DFT results

formula; space group; case; functional; remark; result; experimental value
ZrMoIr₂Si₂; Pmc2₁, No. 26; under 8 GPa pressure; r2SCAN; -; "lattice constant a 3.811 Å; length of lattice vector b 7.215 Å; length of lattice vector c 6.373 Å; mass per unit volume 11.90 g/cm³; mean nearest-neighbor separation 2.461 Å; minimum distance from Zr to its nearest neighbors 2.699 Å"; -
PbZnSeTe; R3m, No. 160; -; PBEsol; -; lowest zone-center optical phonon frequency (negative if imaginary) 34.68 cm^-1; -
Ni₅Zn₄Ga; P4/m, No. 83; -1.2% uniaxial strain parallel to [001]; PBE; -; "lattice constant a 6.657 Å; length of lattice vector c 2.744 Å; mass per unit volume 8.532 g/cm³; mean nearest-neighbor separation 2.493 Å; minimum distance from Ni to its nearest neighbors 2.477 Å; longest Ni bond length in the first coordination shell 3.065 Å"; -
alpha-cristobalite silicon dioxide; P4₁2₁2, No. 92; -; PBE; -; calculated smallest valence-to-conduction band gap at the same k-point 5.531 eV; SiO2 (P42/mnm): optical gap = 8.75 eV (single crystal, 290 K, optical absorption threshold)
AgTaNbMo₃; Cmm2, No. 35; -; revPBE; doubtful: it includes the strain energy of another functional's geometry; E_form 0.17 eV/atom; -
ZrTi7Si8; Pmmm; +1% uniaxial strain along [100]; MACE-MPA-0 (machine-learned potential); -; "energy relative to the unstrained structure 0.178 meV atom⁻¹; σ (uniaxial, tension positive) 0.400 GPa"; -
GeHfO₄; P4̄2₁m, No. 113; -; PBEsol; -; static dielectric constant 24.2; -
ScB₇N₈; Imm2, No. 44; -; PBE+D3(BJ); -; volume 9.5 Å³ per atom; -
iron monoarsenide; P6₃/mmc, No. 194; -; PBEsol; not the ground state; total magnetic moment per atom 0.52 Bohr magnetons per atom; -
SrCaTa₂O₆; P4/mmm, No. 123; under 8 GPa pressure; PET-OMat-S (machine-learned potential); -; volume 12.7 Å³ per atom; -
Ga2AlP3; P3m1; -; PBE; -; static dielectric constant 12.1; -
h-magnesia; P6₃/mmc, No. 194; -; LDA; -; volume 10.7 Å³ per atom; MgO (Fm-3m): volume = 9.44 Å³/atom (diffraction)
Ga2NP; P-4m2; -3.6% uniaxial strain along [100], other dimensions held; PET-MAD-S 1.6 (machine-learned potential); without LO-TO splitting; top zone-centre optical mode 540 cm^-1; -
Zn2SnGeN4; Pc; +1.5% uniaxial strain along [001]; PBE; -; calculated Eg 0.67 eV; -
L21 Co₂VSi; -; at the lattice parameters of Co₂FeSi; RPBE; without LO-TO splitting; top zone-centre optical mode 314 cm^-1; -
MgIn3; Pm-3m; -; PBEsol; -; lowest zone-center optical phonon frequency (negative if imaginary) 65.79 cm^-1; -
Sn₅SSeTe₃; I4mm, No. 107; biaxially strained by +1% in the (110) plane; AM05; -; calculated Eg 0.16 eV; -
HfTaC2; R-3m; -; PBEsol; -; "density of states N(E) averaged over approximately EF ± 0.2 eV 0.278 states/eV per atom; Fermi-surface average of vF 7.418 10⁵ m/s"; -
rhombohedral rubidium germanium triiodide; R3m, No. 160; biaxially strained by +1.5% in the (101̄0) plane; HSEsol; -; calculated Eg 0.67 eV; -
HfTiN; Pmn21; +1.2% uniaxial strain along [010]; PBE; -; "lattice constant a 3.142 Å; length of lattice vector b 5.269 Å; length of lattice vector c 5.077 Å; mass per unit volume 9.496 g/cm³; mean nearest-neighbor separation 2.145 Å; minimum distance from Hf to its nearest neighbors 2.229 Å"; -
LuAgSSe; I4₁md, No. 109; -; PET-MAD-S 1.6 (machine-learned potential); -; "second-order elastic constant C44 21.97 GPa; Poisson's ratio from the Hill-averaged bulk and shear moduli 0.330; longitudinal wave velocity of the polycrystalline aggregate 3.936 km/s; vt (polycrystal) 1.984 km/s; Debye temperature ΘD from the average sound velocity 235.8 K"; -
KWN₂F; P4/mmm, No. 123; at the lattice parameters of RbWN₂F; PBEsol; -; calculated Eg 0.00 eV; -
MgSnS₂; P4/mmm, No. 123; at the lattice parameters of MgSnSe₂; PBE; -; calculated Eg 0.00 eV; -
Tl₂InBr₃; Cmmm, No. 65; -; PET-MAD-S 1.6 (machine-learned potential); without LO-TO splitting; top zone-centre optical mode 76 cm^-1; -
ordered AlP₀.₅As₀.₅; R3m, No. 160; biaxially strained by +3% in the (0001) plane; HSE06@PBE; -; calculated smallest valence-to-conduction band gap at the same k-point 2.385 eV; -
Pb₇S₆Se; C2/m, No. 12; -; PBEsol; -; calculated smallest valence-to-conduction band gap at the same k-point 0.188 eV; -
Lu₂MnGeTe₅; P3m1, No. 156; -; rev-vdW-DF2; -; "mass per unit volume 7.014 g/cm³; mean nearest-neighbor separation 2.930 Å; lattice constant a 4.214 Å; length of lattice vector c 17.18 Å; ⟨d⟩ from the Lu site to its 6 NNs 3.032 Å"; -
GeSiCSn; Pmn2₁, No. 31; uniaxially strained by +3% along [100], zero transverse strain; PBEsol; doubtful; energy relative to the unstrained structure 9.443 meV atom⁻¹; -
NaYAsBr; R3m, No. 160; under 2 GPa pressure; LDA (VWN); -; calculated Eg 1.76 eV; -
Sc₂InGaO₆; Cm, No. 8; -0.75% uniaxial strain parallel to [010]; PBE; -; "longest In bond length in the first coordination shell 2.300 Å; mean transverse normal strain -0.601 %"; -
cubic strontium titanium oxide; Pm3̄m, No. 221; +0.5% uniaxial strain parallel to [001]; PET-OMat-S (machine-learned potential); -; volume 12.3 Å³ per atom; unstrained SrTiO3 (Pm-3m): volume = 11.91 Å³/atom (diffraction)
Cu₂IrGa; Fm3̄m, No. 225; -; PBEsol; -; "mass per unit volume 12.62 g/cm³; mean nearest-neighbor separation 2.552 Å; lattice constant a 5.893 Å; ⟨d⟩ from the Ir site to its 8 NNs 2.552 Å"; -